r2SCAN meta-GGA gives L12 Ni<sub>3</sub>Mn (space group Pm-3m) ((001)-plane biaxial strain: -1.6%) a volume of 11.0 Å3/atom. As measured, unstrained Ni3Mn (Pm-3m) has a volume of 11.60 Å³/atom (diffraction).

r2SCAN+D3(BJ) gives V3HfCN3 (space group I4mm) a volume of 9.5 Å3/atom.

r2SCAN meta-GGA gives Rb<sub>2</sub>Na<sub>2</sub>SSe (space group P4mm) a volume of 32.6 Å3/atom.

HSE06 hybrid DFT gives Mg<sub>4</sub>K<sub>2</sub>Cs<sub>2</sub>SbAs<sub>3</sub> (space group I4mm) a volume of 31.1 Å3/atom.

DFT-LDA predicts that Ni5Au (space group P4/mmm) has a volume of 11.3 Å3/atom.

HSE06 hybrid DFT gives PdKRbBr<sub>4</sub> (space group Pmmm) (under 1.5 GPa) a volume of 33.3 Å3/atom.

r2SCAN+rVV10 gives NiPSe<sub>3</sub> (space group C2/m) (remark: not the ground state) a volume of 21.6 Å3/atom.

HSE06 hybrid DFT gives InGaNBi (space group Pmn21) a volume of 22.1 Å3/atom.

SevenNet-l3i5 (machine-learned potential) predicts that hexagonal FeInO<sub>3</sub> (under 3 GPa) (remark: not the ground state) has a volume of 12.0 Å3/atom. When FeInO3 (P63/mmc) at ambient pressure is measured, the volume is 11.67 Å³/atom (296 K, diffraction).

r2SCAN meta-GGA gives Al<sub>3</sub>In<sub>2</sub>As<sub>3</sub>P<sub>2</sub> (space group R3m) ((0001)-plane biaxial strain: -1%) a volume of 23.6 Å3/atom.

DFT (PBEsol) predicts that CoFeCrSi (space group F-43m) has a volume of 10.7 Å3/atom.

DFT (PBEsol) predicts that Sr<sub>4</sub>Br<sub>7</sub>Cl (space group P-43m) has a volume of 31.8 Å3/atom.

PET-MAD-S 1.6 (machine-learned potential) predicts that MgSe (space group P2<sub>1</sub>/m) (under 1.5 GPa) has a volume of 23.1 Å3/atom.

BEEF-vdW predicts that Pb2SeS3 (space group Fmm2) has a volume of 25.8 Å3/atom.

DFT (PBEsol) gives HfSeH<sub>2</sub> (space group Pmn2<sub>1</sub>) (uniaxially strained by -2% along [100]) a volume of 11.4 Å3/atom.

DFT (PBEsol) predicts that Rb4K4SeS3 (space group Pm) has a volume of 32.4 Å3/atom.

PET-OMat-S (machine-learned potential) gives MgCa<sub>4</sub>Te<sub>5</sub> (space group Immm) a volume of 31.6 Å3/atom.

rVV10 gives Zr<sub>4</sub>Se<sub>3</sub>S<sub>5</sub> (space group Cm) a volume of 24.3 Å3/atom.

r2SCAN meta-GGA gives MgTiN2 (space group R-3m) (at 3 GPa) a volume of 9.6 Å3/atom.

DFT (PBEsol) predicts that MgCdSeS (space group Pmm2) (-0.75% biaxial strain in the (001) plane) has a volume of 19.9 Å3/atom.

PET-MAD-S 1.6 (machine-learned potential) predicts that L12-ordered CuAu<sub>3</sub> has a volume of 16.3 Å3/atom. When CuAu3 (Pm-3m) is measured, the volume is 15.76 Å³/atom (diffraction).

MACE-MPA-0 (machine-learned potential) gives SrBaSe2O6 (space group R-3) (ε_[1-100] = +1.5%, uniaxial) a volume of 18.9 Å3/atom.

AM05 gives B3P2Sb (space group Imm2) (at 4 GPa) a volume of 13.3 Å3/atom.

PET-OMAD-S (machine-learned potential) gives IrTeS<sub>2</sub> (space group C2/m) a volume of 21.1 Å3/atom.